Formula & Space group & System & Method & Result & experimental value \\
\hline
Ca$_{2}$PbTe$_{3}$ & P-3m1 & - & mTASK & effective mass of electrons 0.37 m₀ & - \\
Co6In2CN & Fm-3m & - & GAM & DOS within ~0.4 eV of E$_{F}$ 0.924 states/eV per atom; spin polarisation in the vicinity of the Fermi level -56.42 %; Hill shear modulus 106.2 GPa; E$_{VRH}$ 260.8 GPa; maximum phonon frequency at Γ (simulation cell) 582.4 cm^-1; largest local magnetic moment (spin contribution) 1.117 Bohr magnetons & - \\
As$_{2}$Se$_{3}$ & P-3m1 & at 4 GPa & HSE06+D3 & atomic volume 21.3 Å3/atom & As2Se3 (P21/c) at ambient pressure: volume 25.62 Å³/atom (diffraction) \\
InBN$_{2}$ & P-4m2 & at 4.5 GPa & PBEsol on HSE06 bands + SOC & directionally averaged electron mobility at 300 K 685.7 cm²/Vs; μ$_{e}$,ab (300 K) 693.4 cm²/Vs; mobility of electrons parallel to the c axis at T = 300 K 670.4 cm²/Vs; orientation-averaged mobility of holes at 300 K 86.92 cm²/Vs; in-plane (ab) hole mobility at 300 K 88.15 cm²/Vs; mobility of holes in the c direction at 300 K 84.46 cm²/Vs & - \\
fluorite-type AuIn$_{2}$ & - & biaxially strained by -0.5% in the (110) plane & r2SCAN+SOC & atomic volume 23.4 Å3/atom & unstrained AuIn2 (Fm-3m): volume 22.91 Å³/atom (diffraction) \\
In$_{3}$Al$_{4}$P$_{7}$ & R3m & same cell size and shape as In$_{3}$Al$_{4}$As$_{7}$ & hybrid DFT (HSE06) & theoretical E$_{g}$ (direct) 1.851 eV & - \\
Sc$_{2}$PbSnO$_{6}$ & R3 & biaxially strained by +1% in the (0001) plane & optB88-vdW & energy difference ΔE with respect to the unstrained lattice 2.210 meV/atom; average in-plane stress (σ$_{xx}$ + σ$_{yy}$)/2 (tensile > 0) 2.860 GPa & - \\
ordered In$_{0.5}$Ga$_{0.5}$As & Pmn2$_{1}$ & - & HISS & theoretical E$_{g}$ (direct) 0.967 eV & In0.5Ga0.5As (alloy, F-43m): band gap 0.75 eV \\
ordered HgSn$_{0.5}$Ge$_{0.5}$P$_{2}$ & I-4 & - & SevenNet-0 (machine-learned potential) & heat of formation 0.03 eV per atom & - \\
PbSiGe$_{4}$ & Cc & - & DFT (r2SCAN) & heat of formation 0.12 eV per atom & - \\
ordered Hf$_{0.25}$Zr$_{0.5}$Ti$_{0.25}$O$_{2}$ & Cmm2 & - & DFT (r2SCAN) & theoretical E$_{g}$ (direct) 3.050 eV & - \\
Cs$_{2}$GeF$_{2}$Cl$_{4}$ & I4/mmm & biaxially strained by +2% in the (001) plane & SevenNet-l3i5 (machine-learned potential) & energy difference ΔE with respect to the unstrained lattice 0.610 meV/atom; average in-plane stress (σ$_{xx}$ + σ$_{yy}$)/2 (tensile > 0) 0.155 GPa & - \\